At the r2SCAN level, Cs₂YLuS₄ (P-3m1) shows a lowest zone-centre optic mode frequency (negative when imaginary) of 39.33 cm⁻¹, a mean electronic dielectric constant ε∞ of 4.644, a long-wavelength index of refraction (isotropic average) of 2.155 and a refractive index difference ne − no of -0.118.

According to vdW-DF3-opt1, YRhTe (F-43m) (remark: without LO-TO splitting) has a highest optical phonon frequency at Γ of 186 cm⁻¹.

According to r2SCAN, CoBiSe (Pmn2₁) has a formation energy of -0.15 eV per atom.

At the OFR2 level, Y2Hf2Ru3Ir (I4mm) (remark: doubtful: it includes the strain energy of another functional's geometry) shows a mixing enthalpy with respect to P4/mmm YHfIr₂ and P4/mmm YHfRu₂ of -32.31 meV per atom.

According to r²SCAN+D3(BJ), SiHF₃ (Cmc2₁) (at 6 GPa) has a V/N of 10.4 Å³ per atom.

At the HSE06 level, BaZrAg (P4/nmm) shows a formation energy of 0.19 eV per atom.

At the HSE06 level, InAl₄N₃As₂ (R3m) (on the lattice of InGa4N3As2) shows a theoretical energy gap of 0.00 eV.

At the vdW-DF2 level, Ti₄ZnC₂Sb (P-6m2) (on the lattice of Ti4AuC2Sb) shows a N(E) within ~0.2 eV of EF of 0.675 states/eV per atom.

According to r²SCAN+D3(BJ), Ti₂Sn₃S₇Se₃ (P3m1) (+1.5% uniaxial strain along [11-20]) has a lowest zone-centre optic mode frequency (negative when imaginary) of 14.86 cm⁻¹.

According to DSH, TiFe2Si (Fm-3m) has a theoretical minimum direct band gap of 2.616 eV. When TiFe2Si (full Heusler L2_1, Fm-3m) is measured, the band gap is 0.4 eV (film, 300 K, optical absorption).

According to HSE06, Ti₄Ag₃Hg (I4/mmm) has a V/N of 17.3 Å³ per atom.

At the r²SCAN+SOC level, tetragonal perovskite SrRuO₃ (I4/mcm) (-2% uniaxial strain along [001]) shows a N(E) within ~0.2 eV of EF of 0.252 states/eV per atom, a maximum spin magnetic moment on a single atom of 1.417 μB and a maximum absolute local orbital moment of 0.033 μB. Experiment gives unstrained SrRuO3 (perovskite, Pnma) an ordered moment of 1.4 μB (for Ru, neutron diffraction).

At the PBEsol level, W3Fe5 (P4/mmm) (at 1.5 GPa) shows a V/N of 12.5 Å³ per atom.

At the optB88-vdW level, Zr2Mo3N5 (P-6m2) (remark: doubtful: it includes the strain energy of another functional's geometry) shows a formation energy of -0.92 eV per atom.

According to r2SCAN, Sc₂NiAl₈ (P4/mmm) has a theoretical energy gap of 0.00 eV.

According to LDA, Sc2NiAg (Fm-3m) has a formation energy of -0.36 eV per atom.